At the MACE-MPA-0 (machine-learned potential) level, Co2PtNiAl2 (space group P4mm) shows a volume of 12.3 Å³ per atom.
According to DFT (PBEsol), ordered Mg0.5Zn0.5O (space group P3m1, trigonal) has a volume of 11.8 Å³ per atom.
At the DFT (PBEsol) level, PtSe (space group P63/mmc, hexagonal) shows a volume of 18.3 Å³ per atom.
At the PET-MAD-S 1.6 (machine-learned potential) level, ordered InP0.2As0.8 (space group I4/mmm, tetragonal) shows a volume of 22.5 Å³ per atom.
According to DFT (PBEsol), YSeF (space group P63/mmc, hexagonal) has a volume of 17.8 Å³ per atom. Measurements on YSeF (Pnma) find a volume of 21.28 Å³/atom (diffraction).
At the MACE-MPA-0 (machine-learned potential) level, Ta3MnRu2 (space group P4/mmm, tetragonal) shows a volume of 15.3 Å³ per atom.
At the Stillinger-Weber (force field) level, Cd2HgTe3 (space group Imm2, orthorhombic) shows a volume of 33.9 Å³ per atom.
At the SOGGA level, ZrTiC (space group C2/m) shows a volume of 14.7 Å³ per atom.
At the DFT (PBEsol) level, ordered Cd0.8Hg0.2Se (space group I-4m2, tetragonal) shows a volume of 28.3 Å³ per atom.
According to PET-OMAD-S (machine-learned potential), Zr3NbRu (space group R3m) has a volume of 18.9 Å³ per atom.
At the r2SCAN meta-GGA level, Ta5Pt (space group Cmmm, orthorhombic) shows a volume of 17.4 Å³ per atom.
At the r2SCAN meta-GGA level, LaScO3 (space group R3c) shows a volume of 13.4 Å³ per atom. In experiments on LaScO3 (Pnma), the volume is 13.31 Å³/atom (diffraction).
According to HSE06+D3(BJ), Te5S (space group P1, triclinic) has a volume of 30.0 Å³ per atom.
According to DFT (PBEsol), TiVO4 (space group I-4m2, tetragonal) has a volume of 11.0 Å³ per atom.
At the r2SCAN meta-GGA level, W2B (space group I4/mcm, tetragonal) shows a volume of 12.3 Å³ per atom. Experimentally, W2B (I4/mcm) has a volume of 12.26 Å³/atom (diffraction).
According to DFT (PBEsol), MgY3Pd2CuAl2 (space group Amm2, orthorhombic) has a volume of 19.6 Å³ per atom.
At the r2SCAN meta-GGA level, VRuAg2 (space group P4/nmm, tetragonal) shows a volume of 15.5 Å³ per atom.
According to DFT (PBEsol), TiPtCo2 (space group P21/m, monoclinic) has a volume of 12.6 Å³ per atom.
According to DFT (PBEsol), K2NiF4-type Sr2SnO4 (space group I4/mmm, tetragonal) has a volume of 14.8 Å³ per atom.
At the DFT (PBEsol) level, MgZn3Ag2F10 (space group Cm, monoclinic) shows a volume of 12.8 Å³ per atom.
At the SevenNet-0 (machine-learned potential) level, Ca3ScCu4 (space group P4/mmm) shows a volume of 20.9 Å³ per atom.
At the Stillinger-Weber (force field) level, CdZn3Se3Te (space group Imm2, orthorhombic) shows a volume of 25.4 Å³ per atom.
According to SevenNet-l3i5 (machine-learned potential), YPd2Ga (space group Pnma, orthorhombic) has a volume of 18.7 Å³ per atom.
At the r2SCAN meta-GGA level, BaAl2Ge2 (space group I4/mmm) (remark: doubtful: it relaxed to a cell whose proportions differ from the given one's by over 8%) shows a volume of 23.7 Å³ per atom. Measurements on BaAl2Ge2 (I4/mmm) find a volume of 23.56 Å³/atom (diffraction).
At the r²SCAN+D3(BJ)-ATM level, ZrSSe (space group Pmn21, orthorhombic) shows a volume of 24.8 Å³ per atom.
According to r2SCAN meta-GGA, Li3As (space group P63/mmc) has a volume of 16.1 Å³ per atom. In the lab, it shows a volume of 16.27 Å³/atom (diffraction).
At the DFT (PBEsol) level, Cd2As2O7 (space group P-1) shows a volume of 13.8 Å³ per atom. Experiment gives Cd2As2O7 (C2/m) a volume of 13.55 Å³/atom (293 K, diffraction).
At the DFT (PBEsol) level, Ga3Al2P4As (space group Cm) shows a volume of 20.7 Å³ per atom.
According to r2SCAN meta-GGA, Ru3Pd3Al5Ga (space group Cmm2, orthorhombic) has a volume of 13.7 Å³ per atom.
According to MACE-MPA-0 (machine-learned potential), Y2PdGe (space group Amm2) has a volume of 23.1 Å³ per atom.
At the r2SCAN meta-GGA level, SnGe3 (space group C2) shows a volume of 25.7 Å³ per atom.
At the r2SCAN meta-GGA level, La2Ni (space group C2/m, monoclinic) (remark: doubtful: it relaxed to a cell whose proportions differ from the given one's by over 8%) shows a volume of 28.1 Å³ per atom.